Calculated properties

Task: estimate the DFT (PBE) result for antifluorite dimagnesium stannide [Fm-3m] (at 0.5 GPa).
Answer: atomic volume 26 Å³/atom
Experiment gives Mg2Sn (Fm-3m) at ambient pressure a volume of 25.80 Å³/atom (diffraction).

Q: What does DFT (PBEsol) give for SrNbO3 [Pnma]?
A: The atomic volume is 13 Å³/atom.
In the lab, it shows a volume of 13.07 Å³/atom (diffraction).

Q: What does PBE+D3(BJ) give for vanadium(IV) selenide [P-3m1]?
A: The atomic volume is 19 Å³/atom.

Task: estimate the DFT (PBE) result for CdBa [Pm-3m].
Answer: atomic volume 38 Å³/atom

Q: What does DFT-LDA give for niobium monophosphide [I4_1md] (-0.8% biaxial strain in the (100) plane)?
A: The atomic volume is 15 Å³/atom.

Task: estimate the DFT (PBE) result for cubic lead(II) zirconate.
Answer: atomic volume 15 Å³/atom
As measured, PbZrO3 (Pbam) has a volume of 14.27 Å³/atom (100 K, diffraction).

Q: What does PET-OMat-S (machine-learned potential) give for Al3BN4 [P3m1]?
A: The atomic volume is 10 Å³/atom.

Task: estimate the PW91 result for ordered ZnTe0.75S0.25 [Cc] (P1 order with 42% unlike pairs).
Answer: atomic volume 28 Å³/atom

Task: estimate the GFN1-xTB (tight binding) result for In4P2AsSb [P-4m2] (at 2 GPa).
Answer: atomic volume 28 Å³/atom

Task: estimate the DFT (PBEsol) result for TeSe [P4/mmm].
Answer: atomic volume 26 Å³/atom

Task: estimate the DFT (r2SCAN) result for Ga2BaH2 [P-3m1] (-1.5% uniaxial strain along [0001]).
Answer: atomic volume 17 Å³/atom
Experiment gives unstrained Ga2BaH2 (P-3m1) a volume of 17.40 Å³/atom (diffraction).

Q: What does CHGNet 0.3.0 (machine-learned potential) give for Nb [Im-3m]?
A: The atomic volume is 18 Å³/atom.
Experimentally, it has a volume of 18.07 Å³/atom (diffraction).

Task: estimate the DFT (PBEsol) result for cubic columbium carbide.
Answer: atomic volume 11 Å³/atom
As measured, it has a volume of 11.16 Å³/atom (diffraction).

Q: What does DFT (PBEsol) give for BST 50/50 [Fm-3m]?
A: The atomic volume is 12 Å³/atom.

Q: What does DFT (PBE) give for Cs2Ge2Br3I3 [Pmmm]?
A: The atomic volume is 40 Å³/atom.

Q: What does PET-OMat-S (machine-learned potential) give for Co8NbTi3 [P-4m2]?
A: The atomic volume is 12 Å³/atom.